1. ε-InSe, uniaxial ε_[0001] = +2.4%, ε_⊥ = 0: HSE06+D3 (remark: without LO-TO splitting) top optical phonon 229 cm⁻¹ [experimental value: unstrained InSe (P-6m2): highest zone-centre phonon = 226 cm⁻¹ (Raman scattering)]
2. Sc₂SbAsO₆ in R3m, biaxially strained by -0.8% in the (101̄0) plane: HSE (remark: without LO-TO splitting) top optical phonon 776 cm⁻¹
3. PtMgPb₃Te₅ in R3m: r²SCAN (remark: without LO-TO splitting) top optical phonon 207 cm⁻¹
4. ScIrPdIn in I-4m2: HSE (remark: without LO-TO splitting) top optical phonon 258 cm⁻¹
5. CsCd4P2As in P4/mmm: HSE (remark: without LO-TO splitting) top optical phonon 260 cm⁻¹
6. HgCu₂GeSe₂Te₂ in Fmm2: r²SCAN (remark: without LO-TO splitting) top optical phonon 242 cm⁻¹
7. Al₂ZnO₄ spinel, biaxially strained by -1% in the (110) plane: r2SCAN+D3(BJ)-ATM (remark: without LO-TO splitting) top optical phonon 799 cm⁻¹ [experimental value: unstrained Al2ZnO4 (Fd-3m): highest zone-centre phonon = 758 cm⁻¹ (single crystal, Raman)]
8. Ga₂InPAs₂ in P3m1: r²SCAN (remark: without LO-TO splitting) top optical phonon 355 cm⁻¹